Calculated properties

According to rev-vdW-DF2, Cs2LiYCl6 (P4/mmm) (67% unlike-species pairs, P4/mmm ordering) (remark: doubtful: it includes the strain energy of another functional's geometry) has an energy relative to the Fm-3m order of 43.96 meV/atom.
According to r2SCAN meta-GGA, a 2D sheet of WS2 (+1% uniaxial strain along the shortest lattice vector, other dimensions fixed) has an electron affinity of 4.12 eV.
According to GFN1-xTB (tight binding), GeSi5N8 (R-3m) (at 9 GPa) has a volume of 8.9 Å³ per atom.
According to DFT-LDA, CdSnO2 (P4mm) (remark: without LO-TO splitting) has a highest zone-center phonon of 492 cm⁻¹.
According to DFT (PBE), ordered Zr0.5Ti0.5Si2 (Amm2) has a formation energy of -0.60 eV per atom.
According to DFT (PBEsol), KLiTe (P4/nmm) has a volume of 29.1 Å³ per atom. Experiment gives KLiTe (P4/nmm) a volume of 30.12 Å³/atom (diffraction).
According to DFT (PBE), CaPbTe2 (P4/mmm) has a shear modulus (Hill average) of 22.30 GPa, a Young's modulus (Hill average) of 56.03 GPa, an elastic constant C11 of 67.67 GPa, an elastic constant C12 of 35.96 GPa and an elastic constant C13 of 10.63 GPa.
According to DFT (PBE), WC-type MoP (remark: without LO-TO splitting) has a highest zone-center phonon of 399 cm⁻¹. Experimentally, it has a highest zone-centre phonon of 409 cm⁻¹ (single crystal, Raman at room temperature).
According to DFT (PBE), Ca2ZrTiO6 (P4/mmm) has a hole mass (harmonic mean over directions) of 1.527 m_e.
According to r2SCAN meta-GGA, PdNiGe2 (Pmc2_1) ((001) biaxial strain, ε = -1.5%) has a longest distance from Ge to its first shell of neighbours of 2.889 Å and a strain normal to the (001) plane of 1.788 %.
According to r2SCAN+rVV10, cubic Laves phase CaPd2 has a volume of 18.6 Å³ per atom.
According to r2SCAN meta-GGA, InAl2As3 (Imm2) has a bulk modulus of 70 GPa.